compound	space group	case	method	remark	result	observed
tetragonal V3Al	P4/mmm, #123	-	GGA-PBEsol	-	volume 13.5 Å^3/atom	-
cubic ordered Hf0.75Ti0.25O2	P-43m, #215	-	r²SCAN	without LO-TO splitting	highest optical phonon frequency at Γ 749 1/cm	-
tetragonal HfV2N	P4/nmm, #129	-	rSCAN	doubtful: it includes the strain energy of another functional's geometry	formation energy from the elements -1.03 eV per atom	-
orthorhombic CaS3 (calcium trisulfide)	Aea2, #41	-	LDA	-	formation energy from the elements -1.16 eV per atom	-
triclinic AlPS3Se	P1, #1	(001) biaxial strain, ε = +0.8%	r²SCAN	-	calculated band gap E_g 2.37 eV	-
trigonal TiCr2SiC4	P3m1, #156	-	GGA-PBEsol	-	formation energy from the elements 0.17 eV per atom	-
chalcopyrite CdSnAs2	I-42d	-	r²SCAN	-	volume 28.4 Å^3/atom	-
Y2CoRu3P4	C222	-1% biaxial strain in the (001) plane	PET-OMat-S (machine-learned potential)	-	strain energy 2.870 meV per atom; mean in-plane stress σ_∥ (positive = tensile) -3.175 GPa	-
tetragonal ordered Al0.25In0.75Te	I422, #97	-	HISS	-	calculated band gap E_g 0.31 eV	-
tetragonal ordered Ba2.5Sr0.5Zn	I4/mmm, #139	-	HSE	-	near-Fermi-level density of states (DOS, window half-width ≈ 0.4 eV) 0.979 states/eV per atom; G_VRH 8.84 GPa; Hill Young's modulus E_H 21.51 GPa; maximum phonon frequency at Γ (simulation cell) 96.61 1/cm; energy of mixing ΔE_mix (reference states: Sr3Zn and Ba3Zn, both in space group P4/mmm) -8.080 meV per atom; Poisson's ratio (Hill) 0.216	-
orthorhombic MgCu2SiSe4	Pmn2_1, #31	uniaxially strained by +2.4% along [010]	r2SCAN+D3(BJ)-ATM	-	volume 21.9 Å^3/atom	unstrained MgCu2SiSe4 (Pmn21): volume = 21.98 Å³/atom (293 K, diffraction)
tetragonal BaSr2PbSb2O	I4mm, #107	-	SevenNet-0 (machine-learned potential)	-	volume 31.7 Å^3/atom	-